First-principles data

formula	space group	case	theory	remark	result	experimental value
tetragonal IrLaSi3	I4mm, #107	-	GGA-PBE	-	volume 18 Å³/atom	volume = 17.99 Å³/atom (diffraction)
trigonal CuAgCl2	P3m1, #156	ε_biax = -1.2% in the (0001) plane	PET-OMat-S (machine-learned potential)	-	lowest optical phonon at the zone centre (negative if imaginary) 21.89 cm⁻¹	-
cubic FeV	Pm-3m, #221	ε_biax = -1% in the (001) plane	revPBE	-	volume 12 Å³/atom	unstrained FeV (Pm-3m): volume = 12.32 Å³/atom (diffraction)
trigonal ZnCdMgO3	P3m1, #156	(11-20) in-plane biaxial strain of +2%, no out-of-plane cell relaxation	r²SCAN	-	mean electron effective mass 0.22 m_e	-
rhombohedral In3Te4	R-3m, #166	(0001) in-plane biaxial strain of +2.4%, no out-of-plane cell relaxation	DFT-LDA	-	density of states within about 0.2 eV of the Fermi level 0.250 states/eV per atom; energy relative to the unstrained cell 11.78 meV/atom; mean in-plane stress, positive in tension 2.500 GPa	-
orthorhombic Sc2Se3	Pnma, #62	ε_biax = +1% in the (100) plane	PBE0	-	computed smallest direct gap 1.760 eV	unstrained Sc2Se3 (Fddd): band gap = 2.13 eV
orthorhombic NiPdCoFe	Pmmm, #47	-	GGA-PBEsol	without LO-TO splitting	highest zone-center phonon frequency 265 cm-1	-
HfRu2IrO8	Pmmm	+3% biaxial strain in the (100) plane	GGA-PBEsol	-	density of states within about 0.4 eV of the Fermi level 0.631 states/eV per atom	-
trigonal Zr2HfPb3O9	P3m1, #156	-	LAK	-	volume 15 Å³/atom	-
γ-InSe	-	-	PBEsol+D3	-	computed smallest direct gap 0.202 eV	smallest direct gap = 1.35 eV (rhombohedral)
CoPd3Ge2Si2	Pm	-	GGA-PBEsol	-	volume 14 Å³/atom	-
cubic InPdY	F-43m, #216	-	PET-MAD-S 1.6 (machine-learned potential)	-	longitudinal speed of sound in a polycrystal 3.760 km/s; transverse speed of sound in a polycrystal 1.573 km/s; elastic Debye temperature 182.3 K	-
rutile MgF2	P4_2/mnm, #136	+1.6% [110] uniaxial strain, lateral dimensions fixed	GW (G0W0@PBE)	-	computed smallest direct gap 11.01 eV	unstrained MgF2 (P42/mnm): optical gap = 11.8 eV (single crystal)
rhombohedral Al3NO3	R-3m, #166	uniaxially strained by +1% along [0001]	GGA-PBEsol	-	lattice constant a 5.620 Å; lattice constant c 14.14 Å; density 3.683 g/cm³; mean distance to the nearest neighbour 1.859 Å; shortest distance from Al to its first shell of neighbours 1.830 Å; longest distance from Al to its first shell of neighbours 1.979 Å	unstrained Al3NO3 (cubic, Fd-3m): density = 3.78 g/cm³ (calculated from lattice parameter)
hexagonal Cd4CuAs3	P-6m2, #187	pressurized to 6 GPa	PBE+D3(BJ)	-	density of states within about 0.2 eV of the Fermi level 0.335 states/eV per atom	-
orthorhombic Al3Ga3P4As2	Pmm2, #25	-	r²SCAN	-	volume 21 Å³/atom	-